How well do first-principles methods describe CeNi2Zn (P63/mmc)?

Volume
- measured: 15.09 Å³/atom (293 K, diffraction)
- calculated, r²SCAN: 15.37 Å³/atom